Computed values

At the HSE06 hybrid DFT level, a neutral Al-on-Pd antisite (AlPd) in Ba2Pd6AlB (space group C2/m, No. 12) (30-atom host supercell) shows a DOS within ~0.4 eV of E_F of 0.311 states/eV per atom.
According to HSE12, a (11-20)-oriented ordered Hg0.2Zn0.8S0.6Te0.4 surface (space group R3m, No. 160) (film thickness 8.1 Å) has an electron affinity (EA) of 3.61 eV.
At the rMS-RPBEl level, a neutral Sr-site vacancy (VSr) in SrAsH (space group R3m, No. 160) (36-atom cell, μ_i = μ_i(pure element)) (remark: doubtful: it includes the strain energy of another functional's geometry) shows a formation enthalpy of 4.74 eV.
According to DFT-LDA, a (001) film of NiCuTe (roughly 12 angstroms thick, using the ordered phase's crystallographic axes) has a work function of 4.29 eV.
According to HSE06 hybrid DFT, a neutral O interstitial defect (O_i) in Na2YAgI6 (space group R3, No. 146) (30-atom host supercell) has a calculated widest DOS gap near the Fermi level E_F of 3.366 eV and a calculated occupied-unoccupied gap of 3.366 eV.
According to r2SCAN meta-GGA, Ti4H3F5 (space group P-43m, No. 215) has a DOS within ~0.4 eV of E_F of 0.702 states/eV per atom.
At the r2SCAN meta-GGA level, a neutral La vacancy in LaAgZn2 (space group Fm-3m) (32-atom cell) shows an average outward breathing displacement of the defect's nearest neighbours of -0.651 Å and a largest displacement of a host atom of 0.651 Å.
At the r2SCAN meta-GGA level, Si on the O site (SiO) (site 2 of 5) in beta-MgMoO4 (1 out of 32) shows a calculated widest DOS gap near the Fermi level E_F of 1.506 eV and a calculated occupied-unoccupied gap of 0.777 eV. Experimentally, undoped MgMoO4 (C2/m) has a band gap of 4.97 eV (single crystal, optical absorption edge).